Computed values

[PBEsol] ThFe₂Ge₂ (I4/mmm, No. 139), Bi at the Ge position, 1 in 10: substitutional energy = 2.04 eV
[HSE06] Sr2Cu3Al6 (P-62m), (10-10) surface, 20.1 Å film: calculated energy gap = 0.00 eV
[HISS] La₂Pd₂In (P4/mbm, No. 127), neutral La-on-Pd antisite defect, 30-atom cell: electronic DOS in a window of about ±0.4 eV centered on the Fermi energy = 0.542 states/eV per atom
[PET-OMAD-S (machine-learned potential)] Ti2GaC (R3m), N substituting for C, 1 in 7: substitutional energy = -2.26 eV
[HSE12s] (112̄0)-oriented Fe₅Co surface (P3̄m1, No. 164), 4.0 Å film: electronic DOS in a window of about ±0.2 eV centered on the Fermi energy = 0.254 states/eV per atom, DOS spin polarization near EF = 2.20 %, largest local magnetic moment (spin contribution) = 3.289 Bohr magnetons
[r2SCAN] ZrCoSiGe (R3m, No. 160), As at the Si position, 12.5% As: lattice parameter along the a axis = 3.839 Å, c lattice constant = 14.26 Å, ⟨dNN⟩ (dopant site, 3-fold coordination) = 2.339 Å, relative variation of the volume per atom = 0.713 %
[r²SCAN+SOC] ScAuAg (P4/mmm), (110) surface, 9.9 Å film (remark: doubtful: it includes the strain energy of another functional's geometry): surface energy = 1.21 J m⁻²
[PBEsol] Zr₄TiCrN₆ (P3m1, No. 156), O at the N position (site 3 of 6), 1 in 24: electronic DOS in a window of about ±0.4 eV centered on the Fermi energy = 0.321 states/eV per atom, DOS spin polarization near EF = -10.65 %, net spin magnetic moment per cell = 7.76 Bohr magnetons, largest local magnetic moment (spin contribution) = 1.877 Bohr magnetons
[MACE-MPA-0 (machine-learned potential)] Mn₂Fe₂CoPd₂Ni (Fmmm, No. 69) (remark: doubtful: the cell and its end members may not have kept one structure): mixing enthalpy with respect to I4/mmm Fe₄CoPd₂Ni and I4/mmm Mn₄CoPd₂Ni = 22.92 meV/atom
[r2SCAN] LaPdCd (P6̄2m, No. 189): calculated energy gap = 0.00 eV
[WC] Zr₃NiIrPdAl₃ (P6̄, No. 174): calculated energy gap = 0.00 eV
[HSE06] α-Zr₂N₂S, P at the N position, 1 in 12: calculated width of the largest electronic gap close to EF = 0.875 eV, calculated energy gap between occupied and unoccupied states = 0.875 eV; vs lab value: Zr2N2S (P63/mmc): optical gap = 2.9 eV (film, nanostructure, 99 nm, ellipsometry)
[PBEsol] Ba₆RhSb₂ (P31m, No. 157), neutral H interstitial defect, 27-atom cell: electronic DOS in a window of about ±0.4 eV centered on the Fermi energy = 0.805 states/eV per atom
[LDA] (010)-oriented Cd₄S₃Se surface (C2/m, No. 12), 3.9 Å film (remark: doubtful: it includes the strain energy of another functional's geometry): surface energy = 0.59 J m⁻²
[PET-OMat-S (machine-learned potential)] Be₂Si₂SbAs₃ (C2, No. 5): volume per atom = 20.7 Å3/atom
[r2SCAN] Ti₄MoCu₃ (P4/mmm, No. 123), Mn at the Mo position, 1 in 4 (remark: doubtful): substitutional energy = 0.02 eV
[PBEsol] Mg₂Cd₃S₂Se₃ (Cm, No. 8): volume per atom = 25.8 Å3/atom
[r2SCAN] BaSr₅S₂Te₂Se₂ (Pm, No. 6): volume per atom = 33.1 Å3/atom
[TASK] CaIrB (C2/m, No. 12): calculated energy gap = 0.00 eV
[r2SCAN] (100)-oriented MnAg₃S₄ surface (I4̄2m, No. 121), 5.6 Å film: ionisation energy = 5.56 eV
[PBEsol] Sn₆SiGe₇ (R3m, No. 160), Pb at the Sn position (site 3 of 6), 16.7% Pb: electronic DOS in a window of about ±0.4 eV centered on the Fermi energy = 0.138 states/eV per atom
[PET-OMat-S (machine-learned potential)] (101̄0)-oriented Sc₄PdNi₃ surface (R3̄m, No. 166), 5.2 Å film: surface energy = 1.28 J m⁻²
[AM05] SnGe₃STe₃ (Pm, No. 6): volume per atom = 27.1 Å3/atom
[BLYP] Sr2PdCu3Sn4 (P-4m2), neutral Pd-on-Sn antisite (site 2 of 3), 30-atom cell, from the pure elements (remark: doubtful: it includes the strain energy of another functional's geometry): formation energy = -0.94 eV